Computed values

[rVV10] HfZrSnTe6 [P3m1]: formation enthalpy = -0.5 eV per atom
[HISS] Zn5S4Se [R3m]: calculated bandgap = 3.2 eV
[MACE-MPA-0 (machine-learned potential)] HfAuCuAl [F-43m] (remark: without LO-TO splitting): highest phonon wavenumber at q = 0 (without LO–TO splitting) = 226 cm^-1
[DFT (PBEsol)] MgHgTe2 [P3m1], under an applied pressure of 2 GPa (remark: without LO-TO splitting): highest phonon wavenumber at q = 0 (without LO–TO splitting) = 263 cm^-1
[hybrid DFT (HSE06)] Y2Ir2In [Immm], (100) plane strained biaxially by -3%: DOS within ~0.2 eV of EF = 0.471 states/eV per atom, total energy per atom referenced to zero strain = 21.97 meV per atom, average in-plane stress (σxx + σyy)/2 (tensile > 0) = -5.778 GPa
[SG4] SrSeF6 [C2/m]: orientationally averaged electronic relative permittivity εr,∞ = 2.227, zero-frequency electronic refractive index (directional average) = 1.492
[DFT (PBEsol)] MgNi [P4/mmm]: minimum optical phonon frequency ω_min at the Γ point (imaginary modes negative) = 278.2 cm^-1
[DFT (r2SCAN)] V2Al3 [C2/m], -2% uniaxial strain parallel to [001]: lattice constant a = 9.061 angstrom, lattice constant b = 3.426 angstrom, lattice constant c = 6.297 angstrom, mass per unit volume = 4.270 g/cm³, average distance from each atom to its closest neighbor = 2.605 angstrom, shortest V–X distance (X in the first shell) = 2.549 angstrom
[MACE-MPA-0 (machine-learned potential)] MgTiIrPt [I-4m2]: minimum optical phonon frequency ω_min at the Γ point (imaginary modes negative) = 99.47 cm^-1
[AM05] Mg3ZnSe4 [P-43m]: volume per atom = 25 Å³/atom
[SevenNet-l3i5 (machine-learned potential)] Cu2PS4 [I-42m], (001)-plane biaxial strain: +2.4%, cell clamped out of plane: minimum optical phonon frequency ω_min at the Γ point (imaginary modes negative) = 68.49 cm^-1
[DD-r2SCANH] tetradymite-type Bi2Te2Se, strained +3.6% in shear between [11-20] and [1-100]: calculated bandgap = 0.6 eV; vs experiment: Bi2Te2Se (R-3m): band gap 0.3 eV (n-type)
[hybrid DFT (HSE06)] NaAgAu2Se2 [C2/m]: calculated bandgap = 1.9 eV
[RPA@r2SCAN] KAlSiO4 [I-4]: formation enthalpy = -3.1 eV per atom; vs experiment: KAlSiO4 (kalsilite, P63): formation enthalpy -2114.5 kJ/mol (298 K)
[r2SCAN+rVV10+SOC] Hf3S2Se2Te2 [P3m1]: volume per atom = 26 Å³/atom
[PET-OMat-S (machine-learned potential)] Co2NiGa [F-43m]: minimum optical phonon frequency ω_min at the Γ point (imaginary modes negative) = 173.0 cm^-1
[LAK] Mg2CdZn2Se5 [R3m], (0001) plane strained biaxially by +0.5%: calculated bandgap = 2.1 eV
[DFT (PBEsol)] NbPd2 [Immm]: volume per atom = 15 Å³/atom
[DFT (r2SCAN)] La2SnTe [R-3m]: DOS within ~0.2 eV of EF = 0.225 states/eV per atom, ⟨vF⟩ = 3.554 10⁵ m/s
[HSE06+D3] AgH4MoNS4 [I-4]: lattice constant a = 7.931 angstrom, lattice constant c = 5.804 angstrom, mass per unit volume = 3.184 g/cm³, average distance from each atom to its closest neighbor = 1.692 angstrom; vs experiment: a = 7.96 Å (powder diffraction)
[BLYP] WGe2 [I4/mmm]: minimum optical phonon frequency ω_min at the Γ point (imaginary modes negative) = 139.0 cm^-1
[DFT (PBEsol)] LaBiO2Se [P21/m], +1.5% uniaxial strain parallel to [001] (remark: without LO-TO splitting): highest phonon wavenumber at q = 0 (without LO–TO splitting) = 433 cm^-1
[optB88-vdW] AlAsSiSe [P3m1]: calculated bandgap = 1.0 eV
[r2SCAN-L] MgHg5S3Se3 [P3m1]: formation enthalpy = -0.4 eV per atom
[r2SCAN+SOC] HgCu4 [I4/m], -1% uniaxial strain parallel to [110]: DOS within ~0.2 eV of EF = 0.275 states/eV per atom
[DFT-LDA] CdAlGaSe3Te [P1]: calculated lowest direct bandgap = 1.528 eV
[r2SCAN+rVV10] beta-K2SO4-type Ba2SiO4: formation enthalpy = -3.3 eV per atom; vs experiment: formation enthalpy -549.03 kcal/mol (298 K)
[DFT-LDA] LaY2LuO6 [P3m1]: calculated lowest direct bandgap = 4.090 eV
[DFT (r2SCAN)] In5GaSb5As [P3m1]: calculated bandgap = 0.0 eV
[DFT (r2SCAN)] IrSnTe [P21/c]: volume per atom = 23 Å³/atom
[N12] MoRh6Ga [P4/mmm]: volume per atom = 14 Å³/atom
[rev-vdW-DF2] Sc6Al2O [Fm-3m]: formation enthalpy = -1.0 eV per atom